First-principles data

At the DFT-PBE level, TaSc3O7 [C222_1] shows a directionally averaged hole effective mass (harmonic mean) of 1.945 m_0. At the HSE06@PBE level, HfSrCO [R3m] ((0001) in-plane biaxial strain of -1.6%) shows a calculated band gap of 1.67 eV. According to PET-OMat-S (machine-learned potential), SnSi5Ge6 [P3m1] has an elastic stiffness coefficient c44 of 40.25 GPa. According to DFT-PBEsol, ZrNb3C2 [Cm] has a volume of 14.4 Å^3/atom. At the TPSS level, Cd3S2Se [Cm] (-2.25% biaxial strain in the (100) plane, other dimensions held) shows a calculated band gap of 1.18 eV. According to DFT-PBEsol, a sheet of ordered Bi2S1.5Te1.5 has a valence band maximum below the vacuum level of 5.47 eV. According to DFT-PBEsol, L12 Fe3Pt [Pm-3m] (-1.2% biaxial strain in the (001) plane) has a volume of 12.5 Å^3/atom. Measurements on unstrained Fe3Pt (Pm-3m) find a volume of 14.49 Å³/atom (diffraction). According to PBE+U, Na2Cr2O3F2 [C2/m] has a ΔH_f of -2.26 eV per atom. At the PBE+U level, Ni3Eu3Sb4 [I-43d] shows a unit-cell edge length a of 9.790 Å. At the PET-MAD-S 1.6 (machine-learned potential) level, SnPdNiAu [P3m1] ((11-20) in-plane biaxial strain of -2.4%) shows a strain energy E_s of 8.853 meV per atom and a mean in-plane stress σ_∥ (positive = tensile) of -3.481 GPa. According to EAM (force field), Cu3Co5 [P-6m2] ((0001) in-plane biaxial strain of +2.4%) has a volume of 11.8 Å^3/atom. At the DFT-PBE level, Co11Nd3B4 [P6/mmm] shows a unit-cell edge length a of 5.129 Å and a cell parameter along the c axis of 9.714 Å. In experiments on it, a = 5.132 Å (Ce3Co11B4 type, 298 K).